HISS run on LiLa2CuO2S2 (space group P-4m2) finished: calculated smallest direct gap = 3.811 eV
HSE run on Zn5MgS6 (space group C2/m, #12) finished: calculated smallest direct gap = 1.405 eV
HSE run on CuIn4AlTe8 (space group P-42m, #111) finished: calculated smallest direct gap = 1.161 eV
HSE run on TlNbOBr4 (space group C2) finished: calculated smallest direct gap = 2.105 eV
WC run on B3N2P (space group Imm2, #44), -1.5% biaxial strain in the (100) plane, other dimensions held finished: calculated smallest direct gap = 0.718 eV
DD-RSH-CAM run on Ca3SrO4 (space group Cmmm, #65) finished: calculated smallest direct gap = 6.666 eV
HSE12s run on Li2CaOTe (space group P4/mmm), on the lattice of Li2CaOSe finished: calculated smallest direct gap = 2.573 eV
HSE run on β′-MoO3, +2% biaxial strain in the (001) plane, other dimensions held finished: calculated smallest direct gap = 2.310 eV; vs measured: MoO3 (orthorhombic alpha-MoO3, Pnma): smallest direct gap 3.2 eV (nanostructure, diffuse reflectance spectroscopy)
GGA-PBEsol run on Rh2O3(II)-type In2O3, +1.5% biaxial strain in the (001) plane finished: calculated smallest direct gap = 0.846 eV; vs measured: unstrained In2O3 (Ia-3): optical gap 3.7 eV (roughly, the onset of strong absorption, above a weak onset, at an unstated temperature)
DFT-LDA run on BaS3 (space group Cmcm, #63) finished: calculated smallest direct gap = 0.542 eV; vs measured: BaS3 (P-421m): optical gap 2.6 eV (give or take 0.1, at room temperature, from a Tauc plot of transmittance, on a polycrystalline film)
GGA-PBEsol run on Li2InGaSe4 (space group I-4, #82), +1% uniaxial strain along [001] finished: calculated smallest direct gap = 1.847 eV
HSE run on In2S2Se (space group Imm2, #44) finished: calculated smallest direct gap = 1.294 eV
GW (G0W0@HSE06) run on Sr5Se4Te (space group Immm, #71), on the lattice of Ba5Se4Te finished: calculated smallest direct gap = 3.517 eV
PBEsol0 run on Cd2HgS3 (space group P63mc, #186) finished: calculated smallest direct gap = 1.940 eV
HSE run on Sr5MgS6 (space group C2/m, #12) finished: calculated smallest direct gap = 4.024 eV
GW (G0W0@r2SCAN) run on KBrF2 (space group P63/mmc, #194) finished: calculated smallest direct gap = 7.043 eV